MnFeAs in P-62m, hexagonal
functional: PET-OMat-S (machine-learned potential)
volume: 13.1 A^3/atom
lab value: volume = 13.38 Å³/atom (diffraction)

InCu7O4 in C2/m
functional: PBE
volume: 14.9 A^3/atom

GeSi7 in C2/m, +0.75% biaxial strain in the (010) plane
functional: Tersoff (force field)
volume: 20.5 A^3/atom

Ga2NAs in C2/m, monoclinic
functional: revPBE
volume: 18.3 A^3/atom